First-principles data

1. Co$_{3}$W in P$\bar{6}$m2, #187: r²SCAN (remark: doubtful) E$_{form}$ 0.3 eV per atom
2. La$_{2}$Ba$_{2}$O$_{5}$ in P4/mmm, #123: SevenNet-0 (machine-learned potential) min. optical phonon freq. at Γ (imag. as negative) -113.5 1/cm
3. BaFeSeO₆ in C2, spins parallel: r²SCAN largest on-site spin moment 1.779 μB
4. Nb$_{2}$SiSTe in P3m1, #156: optB88-vdW D(E) averaged from about 0.2 eV below to about 0.2 eV above E$_{F}$ 0.385 states/eV per atom
5. U3Si in I4/mcm, +1.2% biaxial strain in the (100) plane: PBEsol volume 19 Å^3/atom; vs experiment: unstrained U3Si (I4/mcm): volume = 19.77 Å³/atom (diffraction)
6. NpRh2Ge2 in I4/mmm, +4.5% uniaxial strain along [001]: PBEsol+SOC net spin moment 0.7 μB per atom
7. BiTl$_{2}$SbO$_{8}$ in Immm, #71: PBEsol min. optical phonon freq. at Γ (imag. as negative) -32.31 1/cm
8. Bi$_{2}$Np in Cmce, #64: r²SCAN net spin moment 1.3 μB per atom
9. CoCu5Al4 in P3m1: HISS (remark: doubtful: the run may have ended in a false, metastable or unconverged electronic or spin state) D(E) averaged from about 0.2 eV below to about 0.2 eV above E$_{F}$ 0.247 states/eV per atom, spin polarisation of the electronic states near the Fermi level -3.05 %, largest on-site spin moment 1.934 μB
10. LiPt$_{8}$ in I4/mmm, #139, using the Pt$_{8}$Cu cell parameters: r2SCAN+SOC D(E) averaged from about 0.2 eV below to about 0.2 eV above E$_{F}$ 0.955 states/eV per atom
11. Sn$_{6}$AuAg$_{2}$Ni$_{3}$Pd$_{3}$ in R3, #146, ε$_{biax}$ = -2% in the (10$\bar{1}$0) plane: r²SCAN D(E) averaged from about 0.4 eV below to about 0.4 eV above E$_{F}$ 0.332 states/eV per atom, energy difference ΔE with respect to the unstrained lattice 8.632 meV per atom, mean in-plane stress σ$_{∥}$ (positive = tensile) -4.179 GPa
12. GaIn$_{3}$Se$_{4}$ in P3m1, #156, uniaxial [11$\bar{2}$0] strain of -2.4%: LDA orientationally averaged effective hole mass (harmonic average) 0.133 m_e
13. TlPd$_{7}$ in Fm$\bar{3}$m, #225: HSE06 min. optical phonon freq. at Γ (imag. as negative) 77.65 1/cm
14. NbSe$_{2}$Cl$_{2}$, two-dimensional crystal, uniaxially strained in-plane by -2%, normal to a shortest lattice vector: GLLB-SC m$_{e}$* 1.19 m_e
15. SnCoIrMn in F$\bar{4}$3m, #216: r²SCAN D(E) averaged from about 0.2 eV below to about 0.2 eV above E$_{F}$ 0.301 states/eV per atom, mean Fermi velocity ⟨v$_{F}$⟩ 6.161 10⁵ m/s, spin polarisation of the electronic states near the Fermi level 49.43 %, modulus of rigidity (Hill average) 71.15 GPa, modulus of elasticity (Hill average) 188.9 GPa, C$_{11}$ 233.4 GPa
16. C$_{8}$Br$_{8}$O$_{2}$Te$_{2}$ in P$\bar{1}$, #2: TM (remark: doubtful: it includes the strain energy of another functional's geometry) E$_{form}$ 0.1 eV per atom